DFT results

Compound  Space group  Case  Theory  Remark  Average volume per atom [Å³/atom]  experiment
tetragonal Ga$_{2}$AlP$_{3}$  I$\bar{4}$m2, tetragonal  +1% (110) biaxial strain  PBEsol  -  20.4  -
monoclinic ZrTiI$_{8}$  P2, monoclinic  -  PBE+D3(BJ)  -  38.1  -
rhombohedral Bi$_{2}$S$_{3}$  R$\bar{3}$m, rhombohedral  +0.75% (0001) biaxial strain  rev-vdW-DF2  -  26.2  unstrained Bi2S3 (Pnma): volume = 25.36 Å³/atom (diffraction)
orthorhombic KLaTi$_{2}$O$_{6}$  Amm2, orthorhombic  -1% (001) biaxial strain  PBEsol  -  11.6  -
tetragonal SiS$_{2}$  I$\bar{4}$2d, tetragonal  uniaxially strained by -4.5% along [100]  SevenNet-l3i5 (machine-learned potential)  -  22.6  unstrained SiS2 (I-42d): volume = 21.34 Å³/atom (diffraction)
monoclinic TaVO$_{5}$  P2$_{1}$/m, monoclinic  pressurized to 10 GPa  MACE-MPA-0 (machine-learned potential)  -  12.6  TaVO5 (Pnma) at ambient pressure: volume = 16.19 Å³/atom (diffraction)
monoclinic SnGe$_{5}$  C2/m, monoclinic  +1% (001) biaxial strain  LDA  -  23.9  -
HfTiO4  I-4m2  -1.2% biaxial strain in the (001) plane  PBEsol  -  12.5  -
tetragonal TaNbP$_{2}$  P4/mmm, tetragonal  -  LDA  -  15.6  -
monoclinic Cd$_{4}$CuGaO$_{6}$  P2/m, monoclinic  pressurized to 3 GPa  PET-OMat-S (machine-learned potential)  -  12.5  -
monoclinic In$_{3}$Au$_{5}$S$_{4}$  C2/m, monoclinic  -  PBE  -  26.0  -
YFeO3  P63/mmc  +4.5% biaxial strain in the (0001) plane  PBEsol  not the ground state  12.6  unstrained YFeO3 (Pnma): volume = 11.19 Å³/atom (diffraction)
monoclinic SiTe$_{3}$O  Cm, monoclinic  -  rev-vdW-DF2  -  26.1  -
normal spinel Mg$_{2}$SnO$_{4}$  -  -  PBE+U  -  11.9  -
1T-TiSe$_{2}$  -  +1% (0001) biaxial strain  rev-vdW-DF2  -  21.7  unstrained TiSe2 (P-3m1): volume = 21.80 Å³/atom (diffraction)
trigonal SiGe  P3m1, trigonal  -  PBE  -  22.1  -